Computed values

crystal, space group, system, functional, remark, V/N [Å³/atom], measured
ordered CdBr0.75Cl1.25, #6, -, LDA, -, 24, -
Ta2MoZn, #123, -, r²SCAN+SOC, -, 16, -
SrGe4O9, #5, -, r²SCAN+rVV10, -, 12, "SrGe4O9 (P321): volume 12.60 Å³/atom (293 K, diffraction)"
Y3N2, #164, -, PET-OMAD-S (machine-learned potential), -, 18, -
TaNbCo4Al6, I4/mmm, -, r²SCAN+SOC, -, 13, -
ScAgTiS4, #74, -, PET-OMAD-S (machine-learned potential), -, 20, -
MnPtO3, #148, -, PBEsol, -, 11, -
BaScCuTe3, Cmcm, -, PET-MAD-S 1.6 (machine-learned potential), -, 29, -
CrSbF6, #148, -, r2SCAN, doubtful: two programs disagree under PBEsol, 14, -
Sr2Ru4Si2AsP, #38, -2% uniaxial strain parallel to [010], MACE-MPA-0 (machine-learned potential), -, 19, -
FeCoPd2P2, #115, -, PBEsol, -, 12, -
Zr6AlGa2N3, C2/m, -, PBEsol, -, 16, -
In4PAs2Sb, #115, -, LDA, -, 28, -
InGaAl2O6, #148, -, PET-OMAD-S (machine-learned potential), -, 11, -
barium yttrium oxide (BaY2O4), #227, -, HSE06, -, 17, -
TiIrRhAl, #119, -, r2SCAN, -, 14, -
CaAuH3, #160, -, LDA, -, 11, -
V8Ir, #139, -, r2SCAN, -, 13, -
CaZnAsN, #129, -, PET-OMat-S (machine-learned potential), -, 18, -
LiLa2AuO2Se2, #115, under biaxial strain of +2.4% in the (001) plane, LDA, -, 18, -
cadmium diarsenide (CdAs2), #98, -2.4% uniaxial strain parallel to [110], PET-OMat-S (machine-learned potential), -, 26, -
TaAu, P4/mmm, -, HSE06, -, 17, -
ordered Ge0.6Si0.4, #166, -, optB88-vdW, -, 23, -
Al2NP, #160, -, LDA, -, 15, -
In2AlNSb2, #119, -, LDA, -, 25, -
SrZn2GeSi, #107, -, PET-OMat-S (machine-learned potential), -, 20, -
CGSe (CuGaSe2), #156, -, PBEsol, -, 22, "CuGaSe2 (I-42d): volume 21.76 Å³/atom (293 K, diffraction)"
GeIBr, #31, -, r²SCAN+rVV10, -, 34, -
Ba3InO, #221, under biaxial strain of +3% in the (001) plane, SevenNet-l3i5 (machine-learned potential), -, 36, -
YZrAg4, #65, -, SCAN, -, 20, -
Sc2SiS, R-3m, -, r²SCAN+SOC, -, 19, -
AuCuGa2O4, P-6m2, -, MACE-MPA-0 (machine-learned potential), -, 12, -